First-principles data

1. rhombohedral O6SbScZn2 in R3, +3.6% uniaxial strain along [0001], other dimensions held: DD-RSH-CAM computed smallest direct gap 5.618 eV
2. Zn3Te2Cl2 in I213: r2SCAN computed smallest direct gap 2.163 eV
3. monoclinic As2Te3, -1% biaxial strain in the (001) plane: HSE06+D3 computed smallest direct gap 0.876 eV, strain energy 1.176 meV/atom, ⟨σ_∥⟩ (tension positive) -0.647 GPa; vs experiment: unstrained As2Te3 (monoclinic, C2/m): band gap 1.0 eV (0 K)
4. trigonal Mg2S3Te3Zn4 in P3m1: SG4 computed smallest direct gap 0.389 eV
5. orthorhombic ordered In0.25Ga0.25Al0.5N in Amm2: HLE17 computed smallest direct gap 2.112 eV
6. hexagonal ordered GaTe0.5Se0.5 in P-6m2, +1.2% uniaxial strain along [11-20]: HSE06+D3 computed smallest direct gap 0.891 eV, strain energy 0.858 meV/atom, axial stress under uniaxial loading (tensile positive) 0.926 GPa; vs experiment: GaTe0.5Se0.5 (alloy, monoclinic, C2/m): band gap 1.8 eV (nanostructure, photoluminescence)
7. trigonal LiSTl in P3m1: MS1 computed smallest direct gap 2.302 eV
8. trigonal LiTe2Y in P3m1: MS2 computed smallest direct gap 2.379 eV
9. rhombohedral NaSbSe2 in R-3m, -0.75% biaxial strain in the (11-20) plane: HSE06 computed smallest direct gap 1.423 eV, strain energy 0.738 meV/atom, ⟨σ_∥⟩ (tension positive) -0.619 GPa; vs experiment: unstrained NaSbSe2 (Fm-3m): band gap 1.3 eV (298 K, approximate)
10. hexagonal CScSeY in P-6m2: HISS (remark: doubtful) computed smallest direct gap 1.572 eV
11. Al3BN2P2 in P-4m2: r²SCAN-L computed smallest direct gap 0.786 eV
12. trigonal ordered In0.5Al0.5P0.5As0.5 in P3m1, -3% uniaxial strain along [1-100]: HSE06 computed smallest direct gap 1.962 eV
13. rhombohedral ordered Hg0.2Cd0.8Se0.2Te0.8 in R3m, +1.5% biaxial strain in the (0001) plane: AK13 computed smallest direct gap 0.939 eV
14. rhombohedral O6PbSnY2 in R-3, on the lattice of La2PbSnO6: GW (G0W0@PBEsol) computed smallest direct gap 3.997 eV
15. orthorhombic BeSe2Zn in Pna2_1: HSE06 computed smallest direct gap 3.669 eV
16. InGaN2 in R3m, at 16 GPa: SCAN computed smallest direct gap 0.717 eV; vs experiment: In0.5Ga0.5N (alloy, wurtzite, P63mc): band gap 1.75 eV (film, 295 K, optical absorption)
17. trigonal Cd2O4Si in P-3m1, on the lattice of Zn2SiO4: HSE06 computed smallest direct gap 4.132 eV
18. Y2AlN3 in Immm, +2.4% biaxial strain in the (010) plane: LDA computed smallest direct gap 0.947 eV
19. BaMgPt2O6 in Amm2: r2SCAN computed smallest direct gap 1.373 eV
20. rhombohedral BaBi2O6Zr in R-3, at 3 GPa: M11-L computed smallest direct gap 3.007 eV
21. trigonal Ca2Sb2Sr in P-3m1: r2SCAN computed smallest direct gap 2.198 eV
22. HfRhAs in F-43m, on the lattice of TiRhAs: SCAN computed smallest direct gap 1.207 eV
23. monoclinic AgGaO8Se2 in C2/m: HSE06 computed smallest direct gap 3.337 eV
24. monoclinic ordered Sn0.75Ge0.25Se in Cm, at 1.5 GPa: LDA computed smallest direct gap 0.668 eV